| Crystal | Space group | measured | Functional | Formation energy from the elements [eV/atom] |
|---|---|---|---|---|
| kieserite-type NiSeO4·H2O | - | - | r²SCAN+U | -1.06 |
| Ba2MnZn2As2O2 | I4/mmm | - | r2SCAN | -1.55 |
| CrGaPtO6 | P42nm | - | r2SCAN | -1.50 |
| CuPt2F12 | P-1 | - | r²SCAN+rVV10 | -1.49 |
| TmSeO3F | P21/c | - | r2SCAN | -2.62 |
| silver metagermanate (Ag2GeO3) | Cmc21 | - | r2SCAN | -0.95 |
| shimazakiite-4O (calcium pyroborate) | - | Ca2B2O5 (P21/c): formation enthalpy -2734.4 kJ/mol (298 K) | r2SCAN | -3.07 |
| La2BaSe4 | I-42d | - | r²SCAN+rVV10 | -2.38 |
| Pb4CuS2O14H6 | P-1 | - | r2SCAN | -1.31 |
| Pb2O3 | R-3 | Pb2O3 (P21/c): formation enthalpy -491.7 kJ/mol (298 K) | r²SCAN+rVV10 | -1.11 |
| AlBa2LiS4 | P21/m | - | r²SCAN+rVV10 | -2.01 |
| plutonium oxybromide (PuOBr) | P4/nmm | formation enthalpy -870.1 kJ/mol (298.15 K, NEA critical review) | r2SCAN | -2.92 |